## PbSi5C6 [P3m1]
PET-MAD-S 1.6 (machine-learned potential) results
mean atomic volume: 11.6 Å3/atom

## HfSiC2 [P63mc]
MACE-MPA-0 (machine-learned potential) results
remark: doubtful: it relaxed to a cell whose proportions differ from the given one's by over 8%
modulus of rigidity (Hill average): 49.78 GPa
Hill Young's modulus E_H: 134.8 GPa
elastic stiffness constant C11: 250.6 GPa
elastic stiffness constant C12: 161.1 GPa
elastic stiffness constant C13: 95.88 GPa
elastic stiffness constant C33: 207.7 GPa

## PbS [#62], lattice parameters set to SnS values
rVV10 results
bulk modulus: 68 GPa
measured: unstrained PbS (Fm-3m): bulk modulus = 52 GPa

## TiNbRu2 [Pmma], -1% biaxial strain in the (001) plane
PET-OMAD-S (machine-learned potential) results
strain-induced change in total energy: 2.657 meV atom⁻¹
average in-plane stress (σ_xx + σ_yy)/2 (tensile > 0): -2.860 GPa

## ScN [#194], pressure: 10 GPa
DFT (PBEsol) results
remark: without LO-TO splitting
highest Γ-point phonon frequency: 553 1/cm
measured: ScN (Fm-3m): highest zone-centre phonon = 340.7 cm⁻¹ (film, spectroscopic ellipsometry)

## InSbSe₂Te [#160]
PBE+D3(BJ) results
bulk modulus: 37 GPa

## PbHgMn₄ [#187]
DFT-LDA results
magnetic moment per atom: 0.06 Bohr magnetons per atom

## AlGaO₃ [#146]
HSE06@PBE results
calculated energy band gap: 5.31 eV
measured: AlGaO3 (alloy, R-3c): band gap = 6.45 eV (film, XPS energy-loss onset)

## TiMoN₂ [#123]
DFT (PBE) results
mean carrier speed at the Fermi energy: 5.448 10⁵ m/s

## RuTiSr₂O₆ [#87], (100) in-plane biaxial strain of +0.5%
MACE-MPA-0 (machine-learned potential) results
strain-induced change in total energy: 0.489 meV atom⁻¹
average in-plane stress (σ_xx + σ_yy)/2 (tensile > 0): 1.257 GPa

## Ni₂NBr [#187]
DFT (PBEsol) results
average DOS within approximately ±0.2 eV of the Fermi level: 1.034 states/eV per atom
mean carrier speed at the Fermi energy: 2.151 10⁵ m/s
largest atomic spin magnetic moment: 0.023 μ_B

## B₆P₅As [#8]
GFN1-xTB (tight binding) results
mean atomic volume: 12.1 Å3/atom

## ordered LiTa₀.₅Nb₀.₅O₃ [#83]
HSE06@PBE results
calculated min. direct gap: 4.249 eV

## PtAg₂F₆ [#164]
DFT (PBE) results
⟨ε_∞⟩: 3.653
directionally averaged long-wavelength refractive index: 1.911
optical birefringence (extraordinary minus ordinary): -0.040

## Pb3Sn2O7 [Cmcm]
MACE-MPA-0 (machine-learned potential) results
highest Γ-point phonon frequency of the simulation cell: 671.8 1/cm

## HfNb2TiO8 [Cmm2]
DFT (PBEsol) results
lattice parameter a: 6.731 Å
b: 6.736 Å
c-axis length: 6.126 Å
density ρ: 6.458 g/cm3
average nearest-neighbor distance ⟨d_NN⟩: 2.013 Å
shortest Nb–neighbor distance in the first coordination shell: 1.991 Å

## Mn₃MgS₄ [#115]
DFT (PBE) results
magnetic moment per atom: 0.00 Bohr magnetons per atom

## LuNaS₂ [#166], under +3.6% shear between [11̄00] and [112̄0]
PBEsol+D3 results
remark: doubtful
electron effective mass m*: 0.45 mₑ

## ordered Mg₀.₅Zn₀.₅Si₂O₅ [#38], lattice parameters set to MgZnGe₄O₁₀ values
HSE03 results
calculated energy band gap: 3.97 eV

## InS, two-dimensional (2D) nanosheet
DFT (PBE) results
conduction band minimum below the vacuum level: 4.86 eV

## smithsonite (ZnCO₃) [#167]
GW (G₀W₀@PBE) results
calculated min. direct gap: 7.213 eV

## ScIn₅N₆ [#157]
GFN1-xTB (tight binding) results
elastic stiffness constant C44: 18.46 GPa
Poisson's ratio from the Hill-averaged bulk and shear moduli: 0.347
polycrystalline P-wave velocity: 4.178 km s⁻¹
transverse sound velocity v_t of the polycrystalline aggregate: 2.021 km s⁻¹
Debye characteristic temperature from elastic data: 276.6 K

## thenardite (Na₂SO₄)
DFT (PBEsol) results
lowest zone-centre optic mode frequency (negative when imaginary): 78.64 1/cm
⟨ε_∞⟩: 2.270
directionally averaged long-wavelength refractive index: 1.507
measured: refractive index = 1.477 (thenardite, at 589 nm)

## Co₂Fe₂Mn [#44], ε_[100] = -2%, uniaxial
DFT (PBEsol) results
remark: doubtful
mean atomic volume: 10.0 Å3/atom